DFT results

1. Rb3La3S3Te2Se (space group Cm, #8): r2SCAN+SOC volume 34.7 Å³/atom
2. GaAl2N3 (space group Imm2, #44): r2SCAN meta-GGA volume 10.7 Å³/atom
3. IrPdO4 (space group Cmmm), +0.75% biaxial strain in the (001) plane: HSE06 hybrid DFT volume 10.6 Å³/atom
4. CdGe2 (space group R-3m, #166): DFT-LDA volume 21.4 Å³/atom
5. Al2Cu (space group C2/c): PET-OMAD-S (machine-learned potential) volume 14.2 Å³/atom [experiment: Al2Cu (I4/mcm): volume 14.96 Å³/atom (diffraction)]
6. Rb3TlCl4 (space group I4/mmm, #139), +3% biaxial strain in the (100) plane: rev-vdW-DF2 volume 37.2 Å³/atom
7. Ge9Sn5 (space group R3m, #160): PET-OMAD-S (machine-learned potential) volume 26.9 Å³/atom
8. SiGe3 (space group R3m): r2SCAN meta-GGA volume 22.1 Å³/atom
9. IO2F (space group Cc, #9), +1% biaxial strain in the (010) plane: r2SCAN+D3(BJ) (remark: doubtful: it relaxed to a cell whose proportions differ from the given one's by over 8%) volume 15.8 Å³/atom
10. AuCrSe2 (space group R3m): PET-OMat-S (machine-learned potential) volume 21.4 Å³/atom
11. In5N4P (space group R3m, #160): r2SCAN+SOC volume 17.3 Å³/atom
12. ordered Hf0.5Ti0.5S2 (space group P-3m1, #164), +2.4% biaxial strain in the (0001) plane: r2SCAN+rVV10 volume 21.6 Å³/atom
13. CdMg3SeTe3 (space group P3m1, #156): GGA-PBEsol volume 31.7 Å³/atom
14. ordered Hg0.75Zn0.25Te (space group Amm2, #38): PET-OMat-S (machine-learned potential) volume 35.0 Å³/atom
15. PdO2 (space group Pa-3): DFT-LDA volume 10.5 Å³/atom
16. Sc3InN4 (space group Pm-3m), at 7.5 GPa: r2SCAN meta-GGA volume 11.4 Å³/atom